Computed values

Task: estimate the PET-OMat-S (machine-learned potential) result for Y2Sc5GaN8 (C222, orthorhombic).
Answer: lowest optical phonon frequency at Γ (imaginary shown as negative) -69.48 cm⁻¹

Task: estimate the GGA-PBEsol result for Mn3Sn (P63/mmc).
Answer: net magnetic moment μ 1.25 Bohr magnetons per atom

Q: What does PBE+D3 give for Al2NP (R3m, rhombohedral) (under uniaxial strain of -1% in the [1-100] direction)?
A: The calculated band gap is 0.00 eV.

Q: What does GGA-PBEsol give for TaNbCo6 (P4/mmm) (remark: doubtful: it includes the strain energy of another functional's geometry)?
A: The formation energy is -0.20 eV/atom.

Task: estimate the r2SCAN+D3(BJ) result for K2SrH2Br2 (P4/mmm, tetragonal).
Answer: density 2.446 g cm⁻³, average nearest-neighbour interatomic distance 2.822 Å, unit-cell edge length a 4.674 Å, c 10.18 Å and average of the 4 shortest interatomic distances from the Sr site 2.337 Å

Q: What does GGA-PBE give for Pb3Zr2TiO9 (Amm2, orthorhombic) ((100) plane strained biaxially by -4.5%)?
A: The hole eff. mass (directional harmonic avg.) is 0.671 mₑ, the ΔE vs. the undeformed cell is 40.26 meV per atom and the ⟨σ∥⟩ (tension positive) is -11.50 GPa.

Q: What does GGA-PBEsol give for anti-Ruddlesden-Popper Ba4Sb2O?
A: The unit-cell edge length a is 5.252 Å, the c is 18.10 Å, the density is 5.381 g cm⁻³ and the average nearest-neighbour interatomic distance is 3.000 Å.
When it is measured, a = 5.116, c = 17.946 Å (diffraction).

Q: What does revPBE give for AlB2 (aluminium diboride) (P6/mmm, hexagonal)?
A: The volume is 8.7 Å³/atom.